Computed values

compound & symmetry & system & measured & functional & remark & result \\
\hline
Zn2SbFe3O8 & R-3m & - & - & PBEsol & - & minimum optical phonon frequency ω$_{min}$ at the Γ point (imaginary modes negative) 114.5 cm^-1 \\
Sn3Te & P4/mmm & - & - & rMS-RPBEl & doubtful & DOS near E$_F$ (about ±0.2 eV) 0.506 states/eV per atom; mean Fermi speed 7.702 10⁵ m/s \\
Ba$_3$Ag$_3$AlCd$_2$Ge$_6$ & #22 & - & - & r2SCAN & - & volume 23.5 A^3/atom \\
C$_6$H$_3$F$_3$ & #15 & pressurized to 1 GPa & C6H3F3 (C2/c): a = 7.424, b = 11.59, c = 7.047 Å (single crystal, 233 K, single-crystal X-ray diffraction, on the paper's own axes) & HSE06+D3 & - & cell parameter a 7.889 Å; b lattice parameter 10.69 Å; c 6.943 Å; density 1.784 g/cm³; mean nearest-neighbour distance 1.210 Å; shortest center-to-vertex distance in the H coordination polyhedron 1.078 Å \\
LuNi4Ga2Al & R-3m & +1% biaxial strain in the (10-10) plane & - & r2SCAN & - & ε$_{zz}$ (z normal to the (10$\bar{1}$0) plane) -0.852 % \\
GeBiTe$_3$ & #148 & - & - & MACE-MPA-0 (machine-learned potential) & doubtful: it includes the strain energy of another functional's geometry & formation energy -0.19 eV per atom \\
Hf$_2$ZrGeO$_8$ & #111 & - & - & r2SCAN & - & electron effective mass m* 1.65 m₀ \\
Ag$_3$Ru$_4$ & #166 & under biaxial strain of +2% in the (0001) plane & - & PET-MAD-S 1.6 (machine-learned potential) & - & volume 15.5 A^3/atom \\
L12 Pt3Sn & Pm-3m & +2% uniaxial strain along [111] & - & HSE06 & - & calculated E$_{gap}$ 0.00 eV \\
RuCo$_2$Ni$_2$Si$_{10}$ & #160 & uniaxial strain ∥ [0001]: -1.2% & - & PBEsol & - & DOS near E$_F$ (about ±0.4 eV) 0.277 states/eV per atom; E$_{strain}$ 1.008 meV/atom; uniaxial stress σ (positive in tension) -2.235 GPa \\
GaAl$_4$AsSb$_4$ & #44 & pressurized to 3 GPa & - & r2SCAN & - & cell parameter a 4.237 Å; b lattice parameter 21.18 Å; c 5.968 Å; density 4.585 g/cm³; mean nearest-neighbour distance 2.551 Å; shortest center-to-vertex distance in the Al coordination polyhedron 2.435 Å \\
BAl$_3$P$_2$As$_2$ & #35 & - & - & PBEsol & - & minimum optical phonon frequency ω$_{min}$ at the Γ point (imaginary modes negative) 108.4 cm^-1 \\
C$_2$CdN$_2$Se$_2$ & #14 & - & - & vdW-DF3-opt2 & - & reciprocal of the direction-averaged inverse hole effective mass 1.219 m₀ \\
NdSiO & C2/m & - & - & PBEsol & not the ground state & density 5.743 g/cm³; mean nearest-neighbour distance 2.324 Å; cell parameter a 6.650 Å; b lattice parameter 3.840 Å; c 8.812 Å; lattice parameter β (conventional cell) 104.5 degrees \\
Mn$_2$CAs$_2$O$_2$ & #12 & - & - & rev-vdW-DF2 & - & d$_{avg}$ (As site to first-shell neighbours) 1.746 Å \\
InGa3S4 & R3m & at 8 GPa & - & r²SCAN+D3(BJ) & - & ΔV/V -13.26 % \\